First-principles data

When Pb2SnHg2Te5 (R3m) is calculated with r²SCAN, the mean density of states in a window of roughly ±0.2 eV centred on E$_{F}$ is 0.216 states/eV per atom.
When Bi1 La1 Te1 (P4/nmm, #129) is calculated with PET-OMat-S (machine-learned potential), the cell volume per atom is 33.1 Å³ per atom.
We ran HSE06 on Al1 O8 Ta2 Ti1 (I$\bar{4}$, #82) (on the lattice of YAlTa2O8) and found that its net magnetization is 0.08 μB per atom.
When HfZrPt2AlBi (I-4) is calculated with r²SCAN, the computed VBM–CBM gap is 1.05 eV.
We ran r2SCAN+D3(BJ) on C2N4O4S3 (C2/c) (-2% biaxial strain in the (001) plane) and found that its electron effective mass is 2.73 m₀.
When Br4 Cl2 Cs2 Os1 (I4/mmm, #139) is calculated with PBEsol, the formation enthalpy is -1.15 eV per atom.
When Hf1 Pt1 S4 (P$\bar{3}$m1, #164) is calculated with r2SCAN+rVV10, the formation enthalpy is -1.20 eV per atom.
When Be1 Mg3 N2 O1 (P4/mmm, #123) is calculated with LAK, the cell volume per atom is 10.2 Å³ per atom.
We ran LDA on Ga7 N5 P2 (I$\bar{4}$m2, #119) and found that its mean density of states in a window of roughly ±0.4 eV centred on E$_{F}$ is 0.071 states/eV per atom.
We ran vdW-DF2 on P1 Pt1 Y1 (P$\bar{6}$m2, #187) and found that its cell volume per atom is 20.8 Å³ per atom.
We ran r2SCAN+rVV10 on C$_{8}$H$_{20}$AsLiO$_{4}$ (C2/c, #15) and found that its highest spin magnetic moment among all atomic sites is 0.753 μ_B.
We ran vdW-DF2 on Mo4 Ta2 Ti1 (C2/m, #12) (remark: doubtful: it includes the strain energy of another functional's geometry) and found that its formation enthalpy is -0.05 eV per atom.
When minium (red lead) (-1% biaxial strain in the (100) plane) is calculated with HSE06, the computed VBM–CBM gap is 2.11 eV. Experiment gives unstrained Pb3O4 (red lead, P42/mbc) a band gap of 2.14 eV.
When Au1 In1 Sr1 (Pnma, #62) (+2.25% biaxial strain in the (001) plane) is calculated with HSE06, the cell volume per atom is 27.0 Å³ per atom.
We ran r²SCAN on Cd1 Hg3 Mg1 Se5 (C222, #21) and found that its cell volume per atom is 28.8 Å³ per atom.
We ran r²SCAN on lithium stannate (Li$_{2}$SnO$_{3}$) (Cmc2$_{1}$, #36) and found that its electron effective mass is 0.48 m₀.
We ran PBEsol on Al2 Cr1 Fe5 (I4/mmm, #139) and found that its formation enthalpy is -0.19 eV per atom.
When Hf2SnSe6 (C2/m) is calculated with rev-vdW-DF2, the computed VBM–CBM gap is 0.22 eV.
We ran r2SCAN+D3(BJ) on beta-cesium lead bromide (-2% uniaxial strain along [001]) (remark: doubtful: the result may have an error that comes from the set-up or the analysis) and found that its electron effective mass is 0.27 m₀.
We ran PBE0 on Si1 Sn1 (P$\bar{3}$m1, #164) (remark: doubtful) and found that its computed smallest direct gap is 1.534 eV.
We ran r2SCAN+D3(BJ) on WSSe (P-6m2) (P-6m2 order with 7% unlike pairs) and found that its energy per atom referenced to the P3m1 atomic arrangement is 0.798 meV/atom.
We ran PET-OMat-S (machine-learned potential) on Nb2 Ni3 (I4/mmm, #139) and found that its formation enthalpy is -0.14 eV per atom.
We ran OFR2 on Bi1 In2 Ni3 (P6/mmm, #191) (+1.5% biaxial strain in the (0001) plane) and found that its cell volume per atom is 17.7 Å³ per atom.
We ran rMS-RPBEl on Al1 B2 N1 Sb2 (P3m1, #156) and found that its mean density of states in a window of roughly ±0.2 eV centred on E$_{F}$ is 0.062 states/eV per atom.
We ran PBEsol on As6 Bi1 K3 Se12 (P$\bar{3}$, #147) (+2% uniaxial strain along [1-100]) and found that its electron effective mass is 0.30 m₀.
We ran PBEsol on B2 Ga1 La1 O6 (R$\bar{3}$, #148) (remark: doubtful) and found that its hole conductivity effective mass (directional harmonic mean) is 3.225 m₀.
We ran LDA on Ge1 Pd2 Pt2 Si3 (Pm, #6) and found that its formation enthalpy is -0.64 eV per atom.
We ran PET-OMAD-S (machine-learned potential) on Bi9Se4S2 (P-1) and found that its B$_{0}$ is 46 GPa.
We ran PBEsol on Ni1 Si2 Ti1 (P4/mmm, #123) and found that its ρ$_{calc}$ is 5.434 g/cc, its mean NN distance is 2.571 Å, its lattice constant a is 3.771 Å, its length of lattice vector c is 3.496 Å and its average distance from the Ni site to its 12 nearest neighbors is 2.603 Å.
We ran SG4 on Ag3 Au1 S2 (R32, #155) and found that its cell volume per atom is 22.8 Å³ per atom. In experiments on Ag3 Au1 S2 (P4132), the volume is 19.13 Å³/atom (diffraction).
When In2 Mg3 Si3 (Immm, #71) is calculated with PBEsol, the mean density of states in a window of roughly ±0.2 eV centred on E$_{F}$ is 0.336 states/eV per atom.
When Al1 Mg3 Sn4 (Pmmm, #47) is calculated with r²SCAN, the formation enthalpy is 0.02 eV per atom.